Computed values

Compound & Space group & Case & experiment & Functional & Remark & E_vac − E_CBM [eV] \\
\hline
Al2 S3 & R-3c, no. 167 & (0001) surface plane, 5.4 Å film & - & PBEsol & - & 3.99 \\
As1 In3 N2 & Imm2, no. 44 & (100) surface plane, 5.6 Å film & - & LDA & - & 4.53 \\
In3P2As & P3m1 & (11-20) surface, 4.2 Å film & - & PBEsol & - & 3.64 \\
ordered Sn0.5Ge0.5O2 & P2_1/c, no. 14 & (010) surface plane, 7.5 Å film & - & PBE0@PBE & - & 6.00 \\
Cd1 S1 Se2 Zn2 & P3m1, no. 156 & (11-20) surface plane, 6.0 Å film & - & PBEsol+D3 & - & 3.54 \\
Al1 As3 Ga1 In1 & Imm2, no. 44 & (010) surface plane, 8.2 Å film & - & PBEsol & - & 4.10 \\
Ge4 S1 Se1 Te2 & Pm, no. 6 & sheet, 1 layer & - & rev-vdW-DF2 & doubtful & 3.93 \\
lautite (CuAsS) & Pnma & (010) surface, 3.8 Å film & - & PBE & - & 4.93 \\
GaAlTe2 & P3m1 & sheet, 3 layers & - & LDA & doubtful & 4.30 \\
beta-GaSe & P63/mmc & sheet, 2 layers & GaSe (phase not stated): electron affinity = 3.35 eV & PBE+D3(BJ) & - & 3.95 \\
S1 Sb2 Te2 & - & sheet & - & revPBE & doubtful & 4.74 \\
ordered In0.2Ga0.8P & R3m, no. 160 & (11-20) surface plane, 7.8 Å film & - & PBEsol & - & 4.17 \\
ordered CdSe0.5Te0.5 & P3m1, no. 156 & (11-20) surface plane, 8.8 Å film & - & PBEsol & - & 3.99 \\
wurtzite ZnO & P63mc & (10-10) surface, 5.7 Å film & electron affinity = 4.6 eV ((10-10) face) & LDA & - & 4.98 \\
1T-HfS2 & P-3m1, no. 164 & sheet, 3 layers & - & rev-vdW-DF2 & - & 5.38 \\
cubic ZnS & - & (110) surface plane, 17.0 Å film & electron affinity = 3.8 eV ((110) face, photoemission ionisation energy minus band gap) & PBE0@PBE & - & 3.00 \\
Ga1 In2 N4 Y1 & Cm, no. 8 & (010) surface plane, 8.9 Å film & - & PBE & - & 3.78 \\
As1 Cd2 Cl1 & P3m1, no. 156 & (11-20) surface plane, 8.9 Å film & - & PBEsol+D3(BJ) & - & 4.41 \\
rock-salt AgCl & Fm-3m & (110) surface, 15.4 Å film & AgCl (Fm-3m): electron affinity = 3 eV & PBE & - & 4.55 \\
ordered GeS0.5Se0.5 & P2_1/m, no. 11 & sheet, 1 layer & - & PBEsol & - & 3.45 \\
hexagonal ZnSe & - & (11-20) surface plane, 4.0 Å film & ZnSe (F-43m): electron affinity = 4.09 eV (300 K) & PBEsol & - & 3.26 \\
In2PAs & P3m1 & (11-20) surface, 8.6 Å film & - & PBE & - & 4.02 \\
hexagonal CdTe & P6_3mc, no. 186 & (11-20) surface plane, 6.9 Å film & CdTe (zinc blende, F-43m): electron affinity = 4.3 eV & PBEsol & - & 3.62 \\
ordered AlTe0.5Se0.5 & - & sheet & - & r2SCAN & - & 3.62 \\
Cd1 Mg1 Se5 Zn3 & R3m, no. 160 & (11-20) surface plane, 8.2 Å film & - & WC & - & 3.91 \\
α-quartz SiO2 & - & (0001) surface plane, 10.9 Å film & SiO2 (amorphous): electron affinity = 0.9 eV (298 K) & PBEsol & - & 4.65 \\
ullmannite-type PdSbS & - & (001) surface plane, 12.5 Å film & - & PBEsol & - & 4.79 \\
BiSbSeTe2 & P2/m & sheet, 1 layer & - & PBE+D3 & - & 4.43 \\
In2 Te5 & Cmc2_1, no. 36 & sheet, 2 layers & - & PBEsol+D3 & - & 4.07 \\
As1 Ga1 In1 N1 & P3m1, no. 156 & (11-20) surface plane, 7.4 Å film & - & PBE & - & 4.39 \\
In1 P1 & - & (110) film, about 12 Å thick & - & LDA & - & 4.28 \\
Mo2S3Se & Cm & sheet, 1 layer & - & HSE06@PBE & doubtful & 3.54 \\